Within PBEsol, half-Heusler LuNiSb [F-43m] (+3.6% biaxial strain in the (111) plane) is found to have a theoretical band gap of 0.00 eV. BP [P63/mmc] (+0.5% uniaxial strain along [1-100]) was studied in vdW-DF-cx, where its strain energy per atom equals 0.459 meV per atom and its uniaxial stress σ (positive in tension) equals 1.878 GPa. Within PBE, monoclinic ZrTiSiGe [Pm, no. 6] is found to have a N(E) within ~0.4 eV of E_F of 0.407 states/eV per atom. monoclinic Y2ScInN4 [P2/m, no. 10] was studied in LDA, where its E_form equals -1.65 eV/atom. rhombohedral HfTaO4 [R-3m, no. 166] (-1.5% [0001] uniaxial strain, lateral dimensions fixed) was studied in PBE, where its ⟨d_NN⟩ equals 2.163 Å, its shortest Ta nearest-neighbour distance equals 2.155 Å and its longest center-to-vertex distance in the Ta coordination polyhedron equals 2.167 Å. tetragonal RbCuMnN2 [P-4m2, no. 115] was studied in LDA, where its theoretical band gap equals 0.00 eV. rock-salt HfN [Fm-3m] (-1.6% biaxial strain in the (001) plane) was studied in revPBE, where its N(E) within ~0.2 eV of E_F equals 0.309 states/eV per atom, its mean Fermi speed equals 10.63 10⁵ m/s, its strain energy per atom equals 12.20 meV per atom and its average of the two in-plane principal stresses (tension taken as positive) equals -10.80 GPa. Experiment gives GaSe (phase not stated) an electron mass of 0.3 m_e (along c, direct-gap conduction band minimum). monoclinic gallium selenide [C2/m, no. 12] was studied in r2SCAN+D3(BJ), where its electron effective mass equals 0.30 mₑ. trigonal AgNiSn2 [P-3m1, no. 164] was studied in PBE+rVV10L, where its N(E) within ~0.2 eV of E_F equals 0.442 states/eV per atom and its mean Fermi speed equals 7.581 10⁵ m/s. trigonal LaIn2N3 [P-3m1, no. 164] was studied in r2SCAN+rVV10+SOC (remark: without LO-TO splitting), where its highest phonon wavenumber at q = 0 (without LO–TO splitting) equals 546 1/cm. Experimentally, TaC (Fm-3m) has a volume of 11.04 Å³/atom (diffraction). Within PET-OMat-S (machine-learned potential), WC-type TaC [P-6m2] is found to have a V/N of 11.6 Å³ per atom. Within PBEsol, rhombohedral HfZr2TiSe8 [R3m, no. 160] (P = 4 GPa) (remark: doubtful: the average over energy may be far from the value at the Fermi level itself, and can even change the other way) is found to have a N(E) within ~0.4 eV of E_F of 0.410 states/eV per atom. Within PBE+D3, orthorhombic ordered Ge0.5Si0.5O2 [Cmmm, no. 65] (+1.6% [100] uniaxial strain, lateral dimensions fixed) is found to have an electron effective mass of 0.30 mₑ. Within PBEsol, monoclinic Ge5Si2C3 [Cm, no. 8] (P = 12 GPa) is found to have a V/N of 12.8 Å³ per atom. Within PBEsol, monoclinic HfRuTi2O8 [P2, no. 3] (remark: doubtful: it includes the strain energy of another functional's geometry) is found to have an E_form of -2.70 eV/atom. Within SevenNet-l3i5 (machine-learned potential), tetragonal CaRuO2Te [P4/mmm, no. 123] is found to have a V/N of 18.3 Å³ per atom. orthorhombic Ga2AlPAs2 [Imm2, no. 44] ((001) in-plane biaxial strain of +0.5%) was studied in HSE06@PBE, where its theoretical band gap equals 1.80 eV. Experimentally, MnPtSb (F-43m) has an ordered moment of 4.02 μB (half-Heusler, for Mn, spin moment only, XMCD sum rules). Within WC, half-Heusler MnPtSb is found to have a spin polarization near the Fermi level of 75.16 % and a maximum spin magnetic moment on a single atom of 3.780 μB. orthorhombic W2Mo [Fmmm, no. 69] (+1.5% [010] uniaxial strain, lateral dimensions fixed) was studied in SCAN, where its N(E) within ~0.2 eV of E_F equals 0.455 states/eV per atom and its mean Fermi speed equals 7.962 10⁵ m/s. Within r2SCAN, a 2D sheet of vanadium disulfide (biaxial strain ε_∥ = +2%) is found to have a lowest optical phonon frequency at Γ (imaginary shown as negative) of 195.7 1/cm. InAsOF5 [C2/m] was studied in PBEsol, where its electron effective mass equals 0.48 mₑ. trigonal TiSnS2Se2 [P3m1, no. 156] ((0001) in-plane biaxial strain of -3%) was studied in PBE+D3(BJ), where its out-of-plane strain ε_⊥ for the (0001) orientation equals 1.834 %. monoclinic ordered Sn0.25Ge0.75O [Pm, no. 6] was studied in SevenNet-0 (machine-learned potential) (remark: doubtful: it includes the strain energy of another functional's geometry), where its E_form equals -1.21 eV/atom. A 2D sheet of hafnium oxide was studied in PBE (remark: doubtful), where its electron effective mass equals 1.03 mₑ. trigonal Cu4S2SeTe [P3m1, no. 156] was studied in PET-MAD-S 1.6 (machine-learned potential), where its Voigt–Reuss–Hill shear modulus equals 15.49 GPa, its Hill-averaged Young's modulus equals 43.61 GPa, its C11 equals 95.58 GPa, its C12 equals 67.37 GPa, its C13 equals 67.52 GPa and its C33 equals 121.5 GPa. tetragonal ReMoO6 [P4/mmm, no. 123] was studied in LDA, where its crystal density equals 5.989 g/cm^3 and its ⟨d_NN⟩ equals 1.857 Å. Within PBE+D3(BJ), hexagonal SbTaP2I2 [P-6m2, no. 187] (P = 0.5 GPa) is found to have a ΔV/V of -1.385 %. When Fe3Al (Fm-3m) is measured, the ordered moment is 2.14 μB (for Fe, Fe I site). cubic triiron aluminide [Fm-3m, no. 225] was studied in r2SCAN, where its N(E) within ~0.2 eV of E_F equals 0.953 states/eV per atom, its mean Fermi speed equals 3.033 10⁵ m/s, its spin polarization near the Fermi level equals -64.80 % and its maximum spin magnetic moment on a single atom equals 2.606 μB. trigonal Ga5AlP6 [P3m1, no. 156] (+0.5% uniaxial strain parallel to [1-100]) was studied in PBE, where its directionally averaged hole effective mass (harmonic mean) equals 0.265 mₑ, its strain energy per atom equals 0.191 meV per atom and its uniaxial stress σ (positive in tension) equals 0.677 GPa. Within revPBE, cubic FeMo [Pm-3m, no. 221] is found to have a maximum spin magnetic moment on a single atom of 2.198 μB. Within PBEsol, trigonal AuAlTe2 [P3m1, no. 156] ((0001) in-plane biaxial strain of -1.2%) is found to have a V/N of 29.8 Å³ per atom. rhombohedral Nb2MnCoSb2 [R3m, no. 160] (-1.5% uniaxial strain parallel to [11-20]) was studied in PBE, where its unit-cell edge length a equals 4.240 Å, its unit-cell edge length c equals 20.68 Å, its crystal density equals 8.491 g/cm^3, its ⟨d_NN⟩ equals 2.550 Å, its shortest Nb nearest-neighbour distance equals 2.504 Å and its longest center-to-vertex distance in the Nb coordination polyhedron equals 2.994 Å.